Q: What does r2SCAN+U give for trigonal MoVCsCl₆ [P3m1, no. 156]?
A: The density ρ is 2.79 g/cm³.

Q: What does DFT-r2SCAN give for BN [Imm2]?
A: The average volume per atom is 16.1 Å³ per atom.
Experiment gives BN (F-43m) a volume of 5.91 Å³/atom (diffraction).

Task: estimate the r2SCAN+U result for KCr(SO4)2 [P-3].
Answer: formation energy -1.93 eV atom⁻¹
Experimentally, KCr(SO4)2 (trigonal) has a formation enthalpy of -2352 kJ/mol.

Q: What does DFT-HSE06 give for orthorhombic Sn₄AuK₃ [Pmmn, no. 59]?
A: The calculated smallest direct band-gap energy E_g,dir is 0.91 eV.

Q: What does DFT-HSE06 give for rhombohedral InAsF₆ [R3̄m, no. 166]?
A: The calculated energy band gap is 4.70 eV.

Task: estimate the r2SCAN+U+rVV10 result for rhombohedral WCr₂Ba₃O₉ [R3̄m, no. 166].
Answer: calculated smallest direct band-gap energy E_g,dir 2.11 eV

Q: What does DFT-r2SCAN give for cubic SnCuNiLi [F4̄3m, no. 216]?
A: The density ρ is 7.47 g/cm³, the decomposition energy (negative if stable) is 68 meV/atom, the cohesion energy is 3.52 eV atom⁻¹ and the N(E_F) is 0.39 per eV per atom.

Task: estimate the r2SCANh result for trigonal Li₇N₂Cl [P3̄m1, no. 164].
Answer: magnetization M 0.00 μB/atom

Q: What does DFT-r2SCAN give for tetragonal NiV₂C₂ [I4/mmm, no. 139]?
A: The magnetization M is 0.00 μB/atom.

Task: estimate the DFT-r2SCAN result for Ca(IO3)2 [C2/c].
Answer: calculated energy band gap 4.23 eV

Q: What does DFT-r2SCAN give for cubic NbKBr₆ [F4̄3m, no. 216]?
A: The density ρ is 3.48 g/cm³, the decomposition energy (negative if stable) is 11 meV/atom and the cohesion energy is 3.18 eV atom⁻¹.

Task: estimate the DFT-r2SCAN result for orthorhombic Mn₂TmGe [Cmcm, no. 63] (remark: 4f moments left out).
Answer: magnetization M 0.00 μB/atom

Q: What does r2SCAN+U give for Cs2KMnO4 [Cmc21]?
A: The average volume per atom is 22.5 Å³ per atom.

Q: What does r2SCAN+U give for MnO(OH)2 [P1]?
A: The magnetization M is 0.00 μB/atom.

Task: estimate the DFT-HSE06 result for hexagonal BiSnRb [P6₃mc, no. 186].
Answer: average volume per atom 41.3 Å³ per atom

Task: estimate the DFT-r2SCAN result for cubic AlVOs₂ [Fm3̄m, no. 225].
Answer: formation energy -0.57 eV atom⁻¹

Task: estimate the DFT-r2SCAN result for tetragonal Pt₂Sc [I4/mmm, no. 139].
Answer: average volume per atom 16.9 Å³ per atom

Task: estimate the PET-OMat, quasi-harmonic to first order (on a structure that the potential relaxed and DFT didn't) result for Li2CoSiO4 [Pc].
Answer: average linear thermal expansion coefficient at 300 K (machine-learning potential) 15.0 ppm/°C, average linear CTE (300–1000 K, MLIP) 18.3 ppm/°C and average Grüneisen parameter at 300 K from a machine-learning potential 1.34

Q: What does r2SCAN+rVV10 give for trigonal Hf₃O₄S₂ [P3̄m1, no. 164]?
A: The average volume per atom is 14.6 Å³ per atom.

Q: What does r2SCAN+rVV10 give for TlPO3 [P-421c]?
A: The density ρ is 6.06 g/cm³, the decomposition energy (negative if stable) is -98 meV/atom and the cohesion energy is 4.90 eV atom⁻¹.

Q: What does DFT-PBE give for layered perovskite RuSr₂O₄?
A: The magnetization M is 0.08 μB/atom.

Q: What does r2SCAN+rVV10 give for Rb3VCl5 [Cmcm]?
A: The maximum local moment m_max is 2.27 μB, the saturation magnetisation μ_0M_s is 0.00 T and the E(lowest non-FM order) − E(FM) is -357 meV per magnetic atom.

Q: What does r2SCAN+rVV10 give for tetragonal Os₂KO₅F [I4₁md, no. 109]?
A: The formation energy is -1.48 eV atom⁻¹.

Task: estimate the DFT-r2SCAN result for monoclinic Al₃B₂P₅O₂₀ [P2₁, no. 4].
Answer: magnetization M 0.00 μB/atom

Q: What does LAK give for orthorhombic CaSiP [Pnma, no. 62]?
A: The formation energy is -0.70 eV atom⁻¹.

Task: estimate the r2SCANh result for cubic TaLuSr₂O₆ [Fm3̄m, no. 225].
Answer: formation energy -3.44 eV atom⁻¹

Task: estimate the r2SCAN+rVV10 result for tetragonal V₄SrCs₂O₁₂ [P4/mmm, no. 123].
Answer: average volume per atom 18.2 Å³ per atom
When it is measured, the volume is 18.41 Å³/atom (diffraction).

Task: estimate the DFT-r2SCAN result for rhombohedral LuRbS₂ [R3̄m, no. 166].
Answer: density ρ 5.16 g/cm³, decomposition energy (negative if stable) -197 meV/atom and cohesion energy 4.85 eV atom⁻¹

Task: estimate the DFT-r2SCAN result for orthorhombic GaCuO₂ [Pna2₁, no. 33].
Answer: O p-orbital contribution to the top of the valence band 13 % and Cu d-orbital contribution to the top of the valence band 80 %

Q: What does r2SCAN+U fit to orders give for tetragonal Mn₃Li₂O₂F₄ [P4̄m2, no. 115] (transition: Curie)?
A: The MFA Curie temperature from a fit to different magnetic orderings is 311 K, the Curie-Weiss temperature from energy mapping is -713 K and the magnon band width W_mag (fit to spin configurations) is 49 meV.

Q: What does DFT-HSE06 give for rhombohedral HgKF₃ [R3c, no. 161]?
A: The calculated smallest direct band-gap energy E_g,dir is 2.82 eV.

Task: estimate the DFT-HSE06 result for tetragonal K₅RbO₃ [P4/nmm, no. 129].
Answer: calculated energy band gap 3.12 eV